First-principles data

RbCsPtF6 [P312] | r²SCAN+SOC | ΔHf -2.31 eV/atom
tetragonal ordered In0.8Al0.2Sb [I-4, no. 82] | GW (G0W0 from HSE06) | calculated bandgap 0.80 eV
cubic GaAuTi [F-43m, no. 216] | TPSSh | calculated bandgap 0.97 eV
tetragonal ordered Mg0.2Hg0.8Te [I-4m2, no. 119] | r2SCAN | V/N 35.2 Å3/atom
ZnTe [P6422] | r²SCANh | calculated bandgap 1.55 eV [expt.: ZnTe (zincblende, F-43m): band gap = 2.28 eV (300 K)]
tetragonal Ni3Nb2Mg [P4/mmm, no. 123], +1.6% biaxial strain in the (001) plane, other dimensions held | r2SCAN | mean nearest-neighbour (NN) spacing 2.685 angstrom | min. Ni–1NN distance 2.678 angstrom | maximum first-shell bond length around nickel 2.810 angstrom
Ag2HgGeS4 [I-4] | PBEsol | hole eff. mass (directional harmonic avg.) 0.742 m0 | G_VRH 16.61 GPa | VRH Young's modulus 45.92 GPa | elastic stiffness coefficient c11 79.41 GPa | elastic stiffness coefficient c12 58.80 GPa
MgHg3S3Te [Pmn21] | r2SCAN | V/N 27.4 Å3/atom
cubic PtNbTa2 [Fm-3m, no. 225] | HSE06 | calculated bandgap 0.00 eV
triclinic HgNa2GeTeSSe2 [P1, no. 1] | PET-OMAD-S (machine-learned potential) | ΔHf -0.53 eV/atom
Sn2Si3C4Ge [R3m] | r2SCAN | ΔHf 0.43 eV/atom
BaV2O6 [Pbam] | HSE06 | density ρ 4.657 g/cm3 | mean nearest-neighbour (NN) spacing 1.805 angstrom | cell parameter a 6.702 angstrom | unit cell dimension b 10.52 angstrom | lattice parameter c 3.391 angstrom | ⟨d⟩ from the V site to its 6 NNs 2.055 angstrom
Pb4SeS3 [Pm-3m] | PBEsol | V/N 26.5 Å3/atom
trigonal TlKS [P3m1, no. 156], on the lattice of RbTlS | LDA | calculated smallest direct gap 1.544 eV
hexagonal TiS [P-62m, no. 189] | HSE06 | calculated bandgap 0.00 eV
hexagonal TlLaSSe [P-6m2, no. 187] | PBEsol | bulk modulus B0 43 GPa
Cd4HgSSe4 [R3m], +0.8% biaxial strain in the (0001) plane | LDA | calculated smallest direct gap 0.163 eV
NiAs-type BaO [P63/mmc, no. 194], -3% biaxial strain in the (11-20) plane, other dimensions held | PBEsol | total energy per atom referenced to zero strain 21.50 meV per atom | average in-plane stress (tensile positive) -6.135 GPa
rhombohedral AgNO3 [R3c, no. 161] | PBEsol+D3(BJ) | V/N 12.4 Å3/atom [expt.: AgNO3 (Pbca): volume = 12.97 Å³/atom (diffraction)]
rhombohedral AgTcF6 [R-3, no. 148] | PBEsol (remark: doubtful) | V/N 15.0 Å3/atom
V4ZnInN2 [P-6m2] | SevenNet-0 (machine-learned potential) | elastic stiffness coefficient c44 35.52 GPa | VRH Poisson's ratio 0.379 | polycrystalline longitudinal elastic wave velocity vl 4.955 km s⁻¹ | polycrystalline transverse sound velocity 2.190 km s⁻¹ | elastic Debye temperature θD 316.8 K
tetragonal TaKAs2 [I-42d, no. 122], -0.8% biaxial strain in the (001) plane | HSE06 | calculated bandgap 0.96 eV
orthorhombic ZnPt2La2 [Immm, no. 71] | HSE06 | ΔHf -1.07 eV/atom
orthorhombic HgSe [Pnma, no. 62], -0.75% biaxial strain in the (100) plane | rVV10 (remark: without LO-TO splitting) | highest Γ-point phonon frequency 182 cm⁻¹ [expt.: unstrained HgSe (F-43m): highest zone-centre phonon = 133 cm⁻¹ (90 K, Raman scattering)]
orthorhombic Al3Pt [Cmcm, no. 63] | PBEsol (remark: without LO-TO splitting) | highest Γ-point phonon frequency 375 cm⁻¹
cubic RuTa3 [Pm-3n, no. 223] | rMS-RPBEl | calculated bandgap 0.00 eV
triclinic MoMnTa8 [P-1, no. 2], at 2.5 GPa | PBEsol | calculated bandgap 0.00 eV
tetragonal CuTi2B2 [P4/mbm, no. 127] | r2SCAN | near-Fermi-level density of states (DOS, window half-width ≈ 0.2 eV) 0.502 states/eV per atom
orthorhombic Al3InP3Sb [Amm2, no. 38] | vdW-DF-cx | V/N 23.7 Å3/atom
BaCu2O2 [I41/amd] | PBEsol | lowest zone-centre optic mode frequency (negative when imaginary) 46.04 cm⁻¹
rhombohedral Be2HgCd2Se5 [R3m, no. 160] | HSE06 | calculated smallest direct gap 1.395 eV
tetragonal BiZnZr [I4/mmm, no. 139] | PET-OMat-S (machine-learned potential) | G_VRH 25.42 GPa | VRH Young's modulus 66.99 GPa | elastic stiffness coefficient c11 81.05 GPa | elastic stiffness coefficient c12 51.43 GPa | elastic stiffness coefficient c13 46.30 GPa | elastic stiffness coefficient c33 103.4 GPa